GaAl3N3As (space group P3m1), -0.8% biaxial strain parallel to (0001) by r²SCAN (remark: doubtful: the k-mesh, or the interpolation on it, may be too coarse; without LO-TO splitting) -> highest zone-center phonon frequency 725 cm-1
CaLaAgTe3 (space group P2_1/m) by PET-OMat-S (machine-learned potential) (remark: without LO-TO splitting) -> highest zone-center phonon frequency 179 cm-1
AuCd-type NbPt by GGA-PBEsol (remark: without LO-TO splitting) -> highest zone-center phonon frequency 214 cm-1
CaPd2PSb (space group I4mm) by MACE-MPA-0 (machine-learned potential) (remark: without LO-TO splitting) -> highest zone-center phonon frequency 246 cm-1
GaSbSSe3 (space group P1) by r²SCAN (remark: without LO-TO splitting) -> highest zone-center phonon frequency 351 cm-1
TiSnPtS6 (space group P3m1), shear strain of +5.4% between the [1-100] and [11-20] directions by PET-MAD-S 1.6+D3(BJ) (machine-learned potential) (remark: without LO-TO splitting) -> highest zone-center phonon frequency 385 cm-1
Mg4O3F2 (space group C2/m) by GGA-PBEsol (remark: without LO-TO splitting) -> highest zone-center phonon frequency 587 cm-1
Sr2ScRuO6 (space group Fm-3m), in the Ba2ScRuO6 lattice by HSE (remark: without LO-TO splitting) -> highest zone-center phonon frequency 785 cm-1
RbNaCd2P2 (space group P4mm) by PET-MAD-S 1.6 (machine-learned potential) (remark: without LO-TO splitting) -> highest zone-center phonon frequency 255 cm-1
Hf4P (space group Pm-3m) by LDA (remark: without LO-TO splitting) -> highest zone-center phonon frequency 519 cm-1
Ti2CSb (space group P6_3/mmc) by LDA (remark: without LO-TO splitting) -> highest zone-center phonon frequency 618 cm-1
Ti3AuN (space group Pm-3m), +3% biaxial strain parallel to (001) by r²SCAN (remark: without LO-TO splitting) -> highest zone-center phonon frequency 691 cm-1
HfPt2Ga (space group P63/mmc), +1.5% biaxial strain in the (11-20) plane, other dimensions held by PET-OMAD-S (machine-learned potential) (remark: without LO-TO splitting) -> highest zone-center phonon frequency 206 cm-1
D03 Cu3Al, +2% biaxial (111) strain at constant perpendicular cell length by HSE (remark: without LO-TO splitting) -> highest zone-center phonon frequency 275 cm-1
InAl2CNO (space group R-3m) by MACE-MPA-0 (machine-learned potential) (remark: without LO-TO splitting) -> highest zone-center phonon frequency 696 cm-1
YZn2Ge (space group P4/mmm), +2.4% biaxial strain parallel to (001) by HSE (remark: without LO-TO splitting) -> highest zone-center phonon frequency 199 cm-1
MoP2 (space group Cmc2_1), -1% biaxial strain parallel to (100) by r²SCAN (remark: without LO-TO splitting) -> highest zone-center phonon frequency 550 cm-1
AlB5Sb5As (space group Pm) by r²SCAN (remark: without LO-TO splitting) -> highest zone-center phonon frequency 612 cm-1
CrVO4-type InVO4, +1.6% uniaxial strain parallel to [100] by GGA-PBEsol (remark: without LO-TO splitting) -> highest zone-center phonon frequency 929 cm-1; vs experimental value: unstrained InVO4 (Cmcm): highest zone-centre phonon 918 cm⁻¹ (Raman)
NiAlPSe (space group R3m) by GGA-PBEsol (remark: without LO-TO splitting) -> highest zone-center phonon frequency 443 cm-1
BiSbAs2 (space group R3m), +1% uniaxial strain along [1-100] by LDA (remark: without LO-TO splitting) -> highest zone-center phonon frequency 210 cm-1
HfRhPtAu (space group Pmmm) by r²SCAN (remark: without LO-TO splitting) -> highest zone-center phonon frequency 193 cm-1
GaAl5P5Sb (space group P3m1) by r²SCAN (remark: without LO-TO splitting) -> highest zone-center phonon frequency 473 cm-1
MgHfNiZn (space group F-43m), in the MgHfPtZn lattice by LDA (remark: without LO-TO splitting) -> highest zone-center phonon frequency 257 cm-1
CuAl2-type Ta2Ni (space group I4/mcm), -3% biaxial strain parallel to (001) by r²SCAN (remark: without LO-TO splitting) -> highest zone-center phonon frequency 323 cm-1
Cu2HgTiS4 (space group I-42m) by AM05 (remark: without LO-TO splitting) -> highest zone-center phonon frequency 412 cm-1
Ta4VN5 (space group P-6m2) by GGA-PBEsol (remark: without LO-TO splitting) -> highest zone-center phonon frequency 642 cm-1
ordered Sn0.75Si0.25 (space group Pmma) by GFN1-xTB (tight binding) (remark: without LO-TO splitting) -> highest zone-center phonon frequency 344 cm-1
ZnV4GaC2 (space group P-6m2) by GGA-PBEsol (remark: without LO-TO splitting) -> highest zone-center phonon frequency 738 cm-1
ordered In0.75Al0.25P (space group I-42m), -0.8% biaxial strain parallel to (100) by GGA-PBEsol (remark: without LO-TO splitting) -> highest zone-center phonon frequency 418 cm-1
ScLu2AlO6 (space group C2/m) by MACE-MPA-0 (machine-learned potential) (remark: without LO-TO splitting) -> highest zone-center phonon frequency 691 cm-1
Ba2SrMg2As4 (space group C2/m) by r²SCAN (remark: without LO-TO splitting) -> highest zone-center phonon frequency 274 cm-1